First-principles data

1. omega-phase Ti, [0001] axis strained uniaxially by +0.5%: r²SCAN unit-cell parameter a 4.564 Å, lattice parameter c 2.838 Å, D_calc 4.657 g/cm^3, average nearest-neighbor distance ⟨d_NN⟩ 2.703 Å, minimum first-shell distance around Ti 2.635 Å, longest Ti bond length in the first coordination shell 2.993 Å [observed: unstrained Ti (α, hcp, P63/mmc): density 4.51 g/cm³ (293 K); unstrained Ti (ω, hP2, P6/mmm): a = 4.625, c = 2.813 Å (metastable, decompressed)]
2. C18H8N4O2 in No. 14, at 1 gigapascals: r2SCAN+D3(BJ) unit-cell parameter a 3.637 Å, lattice parameter b 8.949 Å, lattice parameter c 18.11 Å, D_calc 1.774 g/cm^3, average nearest-neighbor distance ⟨d_NN⟩ 1.190 Å, minimum first-shell distance around H 1.080 Å [observed: C18H8N4O2 (P21/c): a = 3.893 Å (single crystal, 296 K, single-crystal X-ray diffraction, on the paper's own axes)]
3. PbPtSr in No. 198: r²SCAN unit-cell parameter a 7.120 Å, D_calc 9.016 g/cm^3, average nearest-neighbor distance ⟨d_NN⟩ 2.850 Å, smallest separation between any lead atom and another atom 2.694 Å
4. Ga3Al3AgSr in No. 99: r²SCAN unit-cell parameter a 4.500 Å, lattice parameter c 8.027 Å, D_calc 4.960 g/cm^3, average nearest-neighbor distance ⟨d_NN⟩ 2.692 Å, minimum first-shell distance around Ag 2.614 Å, longest Ag bond length in the first coordination shell 2.667 Å
5. Hf2Ir2Co2InGa in P-4m2, P-4m2 order with 33% unlike pairs: GGA-PBEsol unit-cell parameter a 4.556 Å, lattice parameter c 5.879 Å, D_calc 14.21 g/cm^3, average nearest-neighbor distance ⟨d_NN⟩ 2.686 Å
6. Ba6Se4S in No. 12, +2% (100) biaxial strain: r²SCAN unit-cell parameter a 7.996 Å, lattice parameter b 14.25 Å, lattice parameter c 8.260 Å, D_calc 4.411 g/cm^3, average nearest-neighbor distance ⟨d_NN⟩ 3.283 Å, minimum first-shell distance around S 3.230 Å
7. Ta2HfS2Se4 in No. 156, +3% (0001) biaxial strain: r2SCAN+D3(BJ) unit-cell parameter a 3.575 Å, lattice parameter c 19.49 Å, D_calc 7.086 g/cm^3, average nearest-neighbor distance ⟨d_NN⟩ 2.608 Å, minimum first-shell distance around S 2.573 Å, longest S bond length in the first coordination shell 2.574 Å
8. Mn2Co3Al in Cmmm: GGA-PBEsol unit-cell parameter a 3.952 Å, lattice parameter b 11.87 Å, lattice parameter c 2.842 Å, D_calc 7.816 g/cm^3, average nearest-neighbor distance ⟨d_NN⟩ 2.421 Å
9. AgNi3Al4 in No. 115, [001] axis strained uniaxially by -0.8%: r²SCAN unit-cell parameter a 3.701 Å, lattice parameter c 7.689 Å, D_calc 6.177 g/cm^3, average nearest-neighbor distance ⟨d_NN⟩ 2.509 Å, minimum first-shell distance around Ni 2.495 Å, longest Ni bond length in the first coordination shell 2.853 Å
10. VZrS2Se2 in P-3m1, at 2 GPa: rev-vdW-DF2 unit-cell parameter a 3.489 Å, lattice parameter c 11.43 Å, D_calc 5.019 g/cm^3, average nearest-neighbor distance ⟨d_NN⟩ 2.522 Å, minimum first-shell distance around Zr 2.534 Å, longest Zr bond length in the first coordination shell 2.534 Å
11. Nb10Pb7 in P-31m, -1.6% biaxial strain in the (0001) plane: r²SCAN unit-cell parameter a 8.143 Å, lattice parameter c 6.210 Å, D_calc 11.08 g/cm^3, average nearest-neighbor distance ⟨d_NN⟩ 2.845 Å, minimum first-shell distance around Pb 2.861 Å, longest Pb bond length in the first coordination shell 3.835 Å
12. Al2Co2AuFeTi2 in No. 115, +0.75% (001) biaxial strain: GGA-PBEsol unit-cell parameter a 4.040 Å, lattice parameter c 6.406 Å, D_calc 8.263 g/cm^3, average nearest-neighbor distance ⟨d_NN⟩ 2.528 Å, minimum first-shell distance around Al 2.524 Å, longest Al bond length in the first coordination shell 2.948 Å
13. Ni3La4O8 in No. 139, at 4 gigapascals: r²SCAN unit-cell parameter a 3.906 Å, lattice parameter c 25.94 Å, D_calc 7.211 g/cm^3, average nearest-neighbor distance ⟨d_NN⟩ 2.129 Å, minimum first-shell distance around Ni 1.953 Å, longest Ni bond length in the first coordination shell 1.954 Å [observed: Ni3La4O8 (I4/mmm) at ambient pressure: a = 3.971, c = 26.106 Å (diffraction)]
14. Sn3RuY3Ge2 in No. 189, [1-100] axis strained uniaxially by -0.75%: r²SCAN unit-cell parameter a 7.429 Å, lattice parameter c 4.199 Å, D_calc 7.119 g/cm^3, average nearest-neighbor distance ⟨d_NN⟩ 2.882 Å, minimum first-shell distance around Y 3.038 Å, longest Y bond length in the first coordination shell 3.418 Å
15. MoSnSe4 in No. 12: r2SCAN+rVV10 unit-cell parameter a 13.41 Å, lattice parameter b 3.593 Å, lattice parameter c 6.756 Å, D_calc 6.167 g/cm^3, average nearest-neighbor distance ⟨d_NN⟩ 2.569 Å, lattice angle β of the conventional cell 118.6 degrees
16. Zn2NiIr2OsTa2 in No. 21, at 15 gigapascals: r²SCAN unit-cell parameter a 5.730 Å, lattice parameter b 17.12 Å, lattice parameter c 6.733 Å, D_calc 16.99 g/cm^3, average nearest-neighbor distance ⟨d_NN⟩ 2.608 Å, minimum first-shell distance around Zn 2.591 Å